First-principles data

| Compound | Symmetry | Case | Theory | Remark | Calculated E$_{gap}$ [eV] | experiment |
|---|---|---|---|---|---|---|
| paratellurite (tellurium dioxide) | - | (110) in-plane biaxial strain of -1% | HISS | - | 4.7 | unstrained TeO2 (α, P41212): optical gap = 3.75 eV |
| GaAlAsSb | Pmc2$_1$ | (100) in-plane biaxial strain of +1% | AM05 | doubtful: the gap is so narrow that the bands may be crossed or inverted | 0.1 | - |
| BaCu$_2$Se$_2$ | I4/mmm | - | PBEsol | - | 0.3 | BaCu2Se2 (Pnma): band gap = 1.63 eV (diffuse reflectance) |
| InSbF$_6$ | C2/m | - | r²SCAN50 | - | 7.1 | - |
| Ba3SSe2 | P-3m1 | - | evGW0@r²SCAN | - | 3.5 | - |
| FeCuZn6 | P4/mmm | - | r²SCAN+rVV10 | not the ground state | 0.0 | - |
| Ba2HgTe2F2 | P-4m2 | - | HSE06 | - | 1.9 | - |
| CrNi2Ag | P4/mmm | at 10 GPa | HSE06 | - | 0.0 | - |
| TiSi4C5 | R3m | - | HISS | - | 2.0 | - |
| Mg$_2$ZnCdSe$_4$ | I$\bar{4}$ | - | SCAN+rVV10 | - | 2.3 | - |
| GeSi2 | I41/amd | - | TPSSh | - | 1.0 | - |
| ordered InP$_{0.5}$Sb$_{0.5}$ | Cm | - | GW (G0W0@HSE06) | - | 0.6 | - |
| RbAuSe$_2$O$_8$ | P$\bar{1}$ | - | TASK | - | 2.5 | - |
| Be3ZnSe4 | P-43m | at 5 GPa | HSE06 | - | 3.4 | - |
| ordered SrS$_{0.2}$Se$_{0.8}$ | I4/mmm | 4 GPa | DD-r²SCANH | - | 3.7 | - |
| MgPt2Al | P4/mmm | - | HSE06 | - | 0.0 | - |